Compound; Space group; System; Theory; Remark; Result; expt.
Sr3Bi2Se6; R-3m; -; r2SCAN+rVV10 and r2SCAN; -; "Fröhlich electron-phonon coupling parameter for holes 2.17; h⁺ polaron binding energy 41 meV; hole-polaron mass m_pol 1.3 m0"; -
Y2FeB; R3m; -; r2SCAN+SOC; -; "magnetocrystalline anisotropy constant 0.11 MJ/m³; magnetic anisotropy energy (MAE) 0.058 meV per magnetic atom"; -
chalcostibite copper antimony disulfide; Pnma; -; GW (G0W0 from r2SCAN); -; calculated VBM–CBM gap 1.59 eV; band gap 1.4 eV (powder, diffuse reflectance)
wurtzite cadmium selenide; -; Gd_Cd center, under the most favorable growth conditions for the defect; r2SCAN+rVV10 with HSE06 band edges; further charges may be stable; "ΔEf(q = +1) with the Fermi energy at the VBM -0.35 eV; ΔEf(q = 0) with the Fermi energy at the VBM 1.21 eV"; -
Ca2 Sr5 Zn1; Pbam; -; r2SCAN; -; "electric field gradient Vzz at Ca 0.66 ×10²¹ V/m²; Ca quadrupolar asymmetry parameter ηQ 0.45; magnitude of e²qQ/h at the Ca site 0.654 MHz; highest-frequency Ca NQR line 0.137 MHz; electric field gradient Vzz at Zn 0.55 ×10²¹ V/m²; Zn quadrupolar asymmetry parameter ηQ 0.79"; -
Ag2 Ba6 O1; Pc; -; r2SCAN; -; volume 40.4 Å3/atom; -
Au–Ga2AsSb(001) interface; -; -; r2SCAN with HSE06 band edges; "this method failed a lab check: a barrier's change between two contacts on one III–V crystal; this method failed a lab check: a barrier's change between two nitrides or other such compounds on Si or Ge"; "electron barrier height 0.27 eV; hole barrier height 0.14 eV"; -
α-iron tetraphosphide; P2_1/c; p-type carriers; r2SCAN+SOC; The undoped crystal's own electrons and holes change the coefficient by 10 μV/K or more up to 10¹⁸ per cm³ at 900 K, and the second set's often at heavier doping and lower temperature too. Those values hang on the gap, and on giving electrons and holes the same relaxation time. r2SCAN usually makes a gap too narrow; absolute Seebeck coefficient S(T = 300 K) at doping level N = 1e+21 cm⁻³ 92 uV/K; -
berthierite (FeSb2S4); -; -; r2SCAN; -; "Fe RMS displacement per axis at 0 K 0.052 Å; Sb RMS displacement per axis at 0 K 0.042 Å; S RMS displacement per axis at 0 K 0.055 Å"; -
a-Ge7Te31Se62 (at.%); -; -; r2SCAN+rVV10; -; per-atom formation energy 0.028 eV per atom; -
Co1 Pt2 Zr1; I4/mmm; -; r2SCAN+SOC; -; "m_orb(Pt) for M ∥ c 0.031 Bohr magnetons; mL(Zr) with spins along the a direction -0.020 Bohr magnetons"; -
YMg2Cu9; P63/mmc; -; r2SCAN; -; width of the photon-energy range with hyperbolic dispersion 0.00 eV; -
Ga1 O6 Ru1 Sr2; Fm-3m; -; r2SCAN+SOC; -; "m_orb(Ru) for M ∥ c -0.021 Bohr magnetons; mL(Ru) with spins along the a direction -0.019 Bohr magnetons"; -
33R-SiC; R3m; electrons; HSE06+SOC; -; "absolute Seebeck coefficient S(T = 600 K) at doping level N = 1e+18 cm⁻³ -602 uV/K; absolute Seebeck coefficient S(T = 600 K) at doping level N = 1e+19 cm⁻³ -404 uV/K; absolute Seebeck coefficient S(T = 600 K) at doping level N = 1e+20 cm⁻³ -214 uV/K; absolute Seebeck coefficient S(T = 600 K) at doping level N = 1e+21 cm⁻³ -67 uV/K"; -
Ba1 La3 O12 Ti4; P1; -; r2SCAN+U; -; "shortest Ti–O bond length 1.95 Å; shortest La–O bond length 2.44 Å; shortest Ba–O bond length 2.63 Å"; -
Hf5Mn4Ga; P4/mmm; -; r2SCAN+SOC; -; "magnetocrystalline anisotropy constant 1.41 MJ/m³; magnetic anisotropy energy (MAE) 0.74 meV per magnetic atom"; -